At the PET-OMat-S (machine-learned potential) level, the orthorhombic PtSi (010) surface [Pnma, orthorhombic] (film 9.1 angstroms in thickness) shows a specific surface energy of 1.4 J/m².
At the PBE level, a (110) film of MnSb4 (about 8 Å thick, with P for the outermost Sb) shows a calculated bandgap of 0.0 eV.
According to PBE, Ga2AlSb3 [P3m1, trigonal] has an a of 4.394 Å and a lattice constant c of 10.75 Å.
According to PBEsol, MgMnO2 [C2/m, monoclinic] has a largest local magnetic moment (spin contribution) of 4.358 Bohr magnetons.
At the PBEsol level, β-SrSi2 shows a near-Fermi-level density of states (DOS, window half-width ≈ 0.2 eV) of 0.273 states/eV per atom.
According to SCAN, a sheet of BN has a CBM depth below vacuum of 0.8 eV.
According to PBE, TaWS3Se [P3m1, trigonal] (remark: doubtful) has a near-Fermi-level density of states (DOS, window half-width ≈ 0.4 eV) of 0.338 states/eV per atom.
According to r2SCAN, the LiSi2N3 (110) surface [Cmc21, orthorhombic] (film 4.6 angstroms in thickness) has an ionization potential (IP) of 5.4 eV.
According to PET-OMAD-S+D3(BJ) (machine-learned potential), Zn6Te2SSe3 [C2, monoclinic] has a B_0 of 64 GPa.
At the rigid-ion Morse (force field) level, ilmenite-type MgGeO3 [R-3, rhombohedral] shows an average volume per atom of 10 Å³ per atom. Experiment gives it a volume of 9.67 Å³/atom (diffraction).
At the PBEsol level, S substituting for B in LuNi2B2C [I4/mmm] (1 in 10) shows a near-Fermi-level density of states (DOS, window half-width ≈ 0.4 eV) of 0.409 states/eV per atom.
According to LDA (VWN), the Ca3Au (010) surface [Pnma, orthorhombic] (film 9.7 angstroms in thickness) (remark: doubtful) has a near-Fermi-level density of states (DOS, window half-width ≈ 0.2 eV) of 0.896 states/eV per atom.